DFT results

r2SCAN+rVV10 run on Ni5CuSb2 (space group R-3m) finished: calculated electronic band gap = 0.00 eV
DFT (PBEsol) run on ordered Hf2OsAl1.5In1.5 (space group P-3m1), 2:2 superlattice finished: calculated electronic band gap = 0.00 eV
hybrid DFT (HSE06) run on MoO3 (space group P63) finished: calculated electronic band gap = 3.69 eV; vs measured: MoO3 (orthorhombic alpha-MoO3, Pnma): band gap = 3.2 eV
WC run on Sr3MgSe4 (space group P4/mmm) finished: calculated electronic band gap = 1.80 eV
v2-sregTM run on FeCoPt2Ni2 (space group P-6m2), 1:1 superlattice finished: calculated electronic band gap = 0.00 eV
hybrid DFT (HSE06) run on La2SeSF2 (space group P2_1/m), 2:2 superlattice finished: calculated electronic band gap = 2.10 eV
DFT (r2SCAN) run on Cu3In (space group Pm-3m) finished: calculated electronic band gap = 0.00 eV
HSE06+D3(BJ) run on SnAsSe3, isolated sheet, two monolayers stacked with a 180° twist, selenium above selenium finished: calculated electronic band gap = 0.00 eV
DFT (PBEsol) run on ordered Cd0.5Hg0.5AsP (space group C222), 2:2 superlattice finished: calculated electronic band gap = 0.00 eV
hybrid DFT (HSE06) run on FeN2 (space group Pnnm) finished: calculated electronic band gap = 0.00 eV
mBEEF run on MnCoPtGa (space group F-43m) finished: calculated electronic band gap = 0.00 eV
hybrid DFT (HSE06) run on Zn2C (space group Fm-3m) finished: calculated electronic band gap = 0.76 eV
HISS run on Li2MnCl4 (space group Cmmm) finished: calculated electronic band gap = 5.73 eV
HSEsol run on SiP, isolated sheet, bilayer, parallel stacking, P over P finished: calculated electronic band gap = 1.76 eV
DFT (PBEsol) run on Co4Ni4N (space group Pmm2), 2 + 2 superlattice finished: calculated electronic band gap = 0.00 eV
vdW-DF-cx run on Mn2B (space group I4/mcm) finished: calculated electronic band gap = 0.00 eV; vs measured: Mn2B (phase not stated): band gap = 0 eV (a metal, no gap)
hybrid DFT (HSE06) run on HgCN2 (space group R-3m) finished: calculated electronic band gap = 1.78 eV
BEEF-vdW run on ordered CoTe0.5Se0.5S (space group Pm), 1:1 superlattice finished: calculated electronic band gap = 0.00 eV
HISS run on ordered Ta0.25Nb0.75Ni (space group I4mm) finished: calculated electronic band gap = 0.00 eV
DFT (LDA) run on 2H-SiC (space group P63mc) finished: calculated electronic band gap = 2.13 eV; vs measured: band gap = 3.3 eV (2H, 298 K, indirect, approximate)
hybrid DFT (HSE06) run on Cs2PdBiSb (space group Amm2), 1:1 superlattice finished: calculated electronic band gap = 1.18 eV
r2SCAN0 run on Rb2ZrBr6 (space group Fm-3m) finished: calculated electronic band gap = 4.95 eV
evGW0@PBEsol run on SnPbO2 (space group Pbcm), 2:2 superlattice finished: calculated electronic band gap = 2.08 eV
GW (G₀W₀@HSE06) run on YBiO3 (space group P-3m1), 2 + 2 superlattice finished: calculated electronic band gap = 3.41 eV; vs measured: YBiO3 (defective fluorite-type cubic, Fm-3m): smallest direct gap = 3.6 eV (film, spectroscopic ellipsometry and optical transmission)